AM05 gives LiSrBO3 (P21/c) a volume of 11.8 Å³/atom. In the lab, it shows a volume of 11.64 Å³/atom (diffraction).